[r²SCAN] α-yttrium dicarbide: calculated E_gap = 0.00 eV [observed: band gap 0 eV (a metal, no gap)]
[r²SCAN+rVV10] KNb4Sb5O18 in Cm: calculated E_gap = 2.77 eV
[r²SCAN] Sr8Pa3RuF44 in P1: calculated E_gap = 1.31 eV
[r²SCAN] RbTaB2O6 in Pmn21: calculated E_gap = 4.13 eV
[HSE06] GeC6As2H18Cl4 in P21/c: calculated E_gap = 3.93 eV
[HSE06] Tm7IrS5 in Cmc21 (remark: 4f levels left out): calculated E_gap = 0.00 eV
[r²SCAN+rVV10] Ta2WTe6 in C2/m: calculated E_gap = 0.00 eV
[an optimally tuned hybrid with spin-orbit coupling] SnBrCl in Pnma: calculated E_gap = 4.03 eV